With GGA-PBEsol, we obtain for MnB2O4 (C2/c, No. 15) (compare: mixture) a GGA-PBEsol atomic volume of 8.27 Å³ per atom, a PBEsol formation enthalpy ΔHf at 0 K of -2.133 eV per atom and a largest magnetic moment on any atom in GGA-PBEsol of 4.07 Bohr magnetons. With r2SCAN+rVV10, we obtain for Tl5Tm2Bi3Te10 (C2/m) a bulk elastic modulus of 36 GPa. With r2SCAN+rVV10, we obtain for ordered KBa0.5Sr0.5As (P-6m2, No. 187) a V/N of 31 Å³ per atom. With r²SCAN, we obtain for Cs3SrTlPb3 (Cmc21) a net spin moment of 0.0 μ_B/atom. With GGA-PBEsol, we obtain for CaMnO2 (Pmmn, No. 59) a net spin moment of 0.0 μ_B/atom. Calculations on Gd5Pd2 (C2/c, No. 15) with r²SCAN yield a V/N of 28 Å³ per atom. With r²SCAN, we obtain for Sr4NiCo2O9 (Imm2, No. 44) a crystal density of 5.55 g/cm^3, a decomposition energy (negative if stable) of 31 meV atom⁻¹ and an E_coh per atom of 5.10 eV per atom. Calculations on SrNiSn3 (I4mm, No. 107) with r²SCAN yield a V/N of 25 Å³ per atom. As measured, SrNiSn3 (I4mm) has a volume of 24.44 Å³/atom (diffraction).